First-principles data

| crystal | space group | method | enthalpy of formation [eV/atom] | experiment |
|---|---|---|---|---|
| MoPt2-type VPt2 | Immm | DFT-HSE06 | -0.64 | formation enthalpy = -111.6 kJ/mol (direct synthesis calorimetry at 1473 K) |
| CrRu4 | I4/m | MACE-MPA-0 (machine-learned potential) | 0.10 | - |
| MoGaF6 | Fm-3m | DFT-PBEsol | -2.37 | - |
| HfIr6Sn | Amm2 | DFT-PBEsol | -0.38 | - |